Simulation summary

Compound, Symmetry, Functional, Remark, Volume [Å³/atom], experiment
HfSnPtSe6, R3, r²SCAN+D3(BJ), -, 24.8, -
CaMg5Ga2, C2/m, HSE06 hybrid DFT, -, 23.2, -
Ge3Se2S, Amm2, rev-vdW-DF2, -, 23.1, -
NiS2, P21/c, r²SCAN+rVV10, -, 16.5, "NiS2 (Pa-3): volume = 15.24 Å³/atom (135 K, diffraction)"
Ta3Cu2Al3, P3m1, EAM (force field), -, 17.6, -
ZnCdO4, P21/c, MACE-MPA-0 (machine-learned potential), -, 11.5, -
LaSc2Ga2, Fmmm, r2SCAN meta-GGA, -, 24.2, -
rhombohedral antimony, -, r2SCAN meta-GGA, -, 31.7, "volume = 30.21 Å³/atom (299 K, diffraction)"
Ti6FeCo, C2/m, r2SCAN meta-GGA, -, 14.8, -
CsKTaBr4I2, I-4m2, PET-MAD-S 1.6 (machine-learned potential), -, 36.6, -
Sc5Ru4Au, P4/mmm, r2SCAN meta-GGA, -, 16.9, -
Ta2MoMnRu2, I4mm, r2SCAN meta-GGA, -, 14.9, -
Cu4Hg2SnPbSe8, Imm2, r2SCAN meta-GGA, -, 25.3, -
MoWP2O8F2, P-1, DFT (PBEsol), "doubtful: the cells may be in different spin or electronic states, so their differences needn't come from the stated change", 13.4, -
Nb2MoSiGe, Pmc2_1, vdW-DF2, -, 17.0, -
Ga2Se5, C2/m, DFT-LDA, -, 23.1, -
CuTa2O6 (copper(II) tantalate), P-1, MACE-MPA-0 (machine-learned potential), not the ground state, 12.9, -
BaAu2P4, Fddd, PET-OMAD-S (machine-learned potential), -, 22.0, "volume = 22.54 Å³/atom (293 K, diffraction)"
AlInGa6Te6S2, Cm, PET-OMat-S+D3(BJ) (machine-learned potential), -, 28.3, -
MgHf4Zn, P4/mmm, r2SCAN meta-GGA, -, 21.0, -
In4Al2N3AsP2, R3, r2SCAN meta-GGA, -, 18.6, -
VMo4Ge3, I4/mcm, DFT (PBEsol), -, 14.5, -
Zr6IrTe2, P-62m, DFT (PBEsol), -, 21.1, -
Mn2FePd3Ni3, R32, MACE-MPA-0 (machine-learned potential), not the ground state, 13.5, -